Calculated properties

In2AlBSb4 (P1, #1), neutral In-on-Al antisite (In_{Al}), cell size N_atoms = 32 by DFT-HSE06 -> density of states within about 0.4 eV of the Fermi level 0.038 states/eV per atom
Sr5N2S2(0 1 0) slab (C2/m, #12), film thickness 9.7 Å by HISS -> electron affinity 1.86 eV
Y3Sc2 (R-3m, #166), neutral Y-on-Sc antisite (Y_{Sc}), cell size N_atoms = 35 by DFT-PBEsol -> density of states within about 0.4 eV of the Fermi level 1.574 states/eV per atom
CaCu2Ge (P6_3/mmc, #194) by DFT-PBEsol -> bulk modulus 66 GPa
MgC2 (P4_2/mnm, #136), Ta at the Mg position (Ta_{Mg}), 1 in every 16 substituted by DFT (LDA) -> net spin moment of the cell 0.996 μB, largest spin moment on one atom 0.466 μB
WTi3O8 (C2/m, #12), neutral Ti vacancy (V_{Ti}) (site 2 of 2), vs. pure elements, 36 atoms/cell by DFT-r2SCAN (remark: doubtful) -> formation energy 4.12 eV
K2B2Se7 (P-1, #2), neutral Se-on-B antisite (Se_{B}), cell size N_atoms = 44 by ωB97X (remark: doubtful) -> theoretical widest gap near the Fermi level 5.077 eV
Ba2LaTaO6 (R-3), Mg substituting for Ba, 1 in 6 by mBEEF (remark: doubtful: it includes the strain energy of another functional's geometry) -> substitution energy 2.19 eV
La3AgO6 (P2/m, #10), Se at the O position (Se_{O}) (next to 4 La), x_Se = 16.7% by DFT-HSE06 -> theoretical widest gap near the Fermi level 2.139 eV, theoretical gap between filled and empty levels 0.511 eV
ordered Cs0.5Rb0.5ZnP(11-20) slab (P-3m1, #164), film thickness 8.1 Å by DFT-HSE06 -> electron affinity 1.70 eV
HfNbCN (P4mm, #99), P at the N position (P_{N}) (site 1 of 4), x_P = 25% by DFT-PBEsol -> density of states within about 0.4 eV of the Fermi level 0.343 states/eV per atom
CaAgBi (P63mc), (10-10) surface, 8.3 Å film by DFT-r2SCAN -> mean distance to the nearest neighbour 2.915 Å, distance between the film's outermost nuclei 7.042 Å, shortest distance between two atoms 2.772 Å
NiZnAs (F-43m, #216), neutral As-on-Ni antisite (As_{Ni}), cell size N_atoms = 24 by PBEsol+DMFT -> largest lasting moment of a d shell in the paramagnet 0.041 μB, largest instantaneous moment of a d shell 0.934 μB
LaZrNi2Ge2 (P-3m1, #164), neutral Ge vacancy (V_{Ge}), cell size N_atoms = 24 by DFT-r2SCAN -> density of states within about 0.4 eV of the Fermi level 0.581 states/eV per atom
AuGeP2 (I-42d, #122), neutral P vacancy (V_{P}), vs. pure elements, 32 atoms/cell by WC (remark: doubtful: it includes the strain energy of another functional's geometry) -> formation energy 1.31 eV
Li7NbO6 (R3, #146), neutral native Nb interstitial (Nb_{i}), cell size N_atoms = 28 by revTPSS -> net spin moment of the cell 1 μB, largest spin moment on one atom 0.729 μB
Ta4W3Mo (Pmmm), neutral W vacancy (site 2 of 2), 32-atom cell, from the pure elements by DFT-r2SCAN -> formation energy 3.38 eV
Ta2VMo3(1 0 1) slab (P4/mmm, #123), film thickness 9.0 Å by DFT-r2SCAN -> mean distance to the nearest neighbour 2.616 Å, distance between the film's outermost nuclei 7.691 Å, shortest distance between two atoms 2.461 Å
Ti4CoGe3 (I4/mcm), (101) surface, 11.0 Å film by DFT-r2SCAN -> surface energy 1.84 J/m2
ScAgGa (P31m, #157), Pt at the Ag position (Pt_{Ag}) (next to 3 Ga and 6 Sc), 1 in every 9 substituted by BEEF-vdW -> density of states within about 0.4 eV of the Fermi level 0.554 states/eV per atom
Li7AuN2 (Cmmm), O substituting for N, 1 in 12 by SevenNet-0 (machine-learned potential) -> substitution energy -3.84 eV
Hf3GaN (Cmcm, #63) by DFT-r2SCAN -> density of states within about 0.4 eV of the Fermi level 0.466 states/eV per atom
ordered PbSe0.5Te0.5(1 0 0) slab (I4_1/amd, #141), film thickness 12.6 Å by HISS+SOC -> theoretical smallest direct gap 1.077 eV; vs lab value: bulk PbSe0.5Te0.5 (alloy, Fm-3m): band gap = 0.3 eV (300 K, optical gap)
TlGeSbBr6 (P312, #149), neutral Cu in an interstitial position (Cu_{i}), cell size N_atoms = 27 by DFT (LDA) -> theoretical widest gap near the Fermi level 1.048 eV, theoretical gap between filled and empty levels 0.000 eV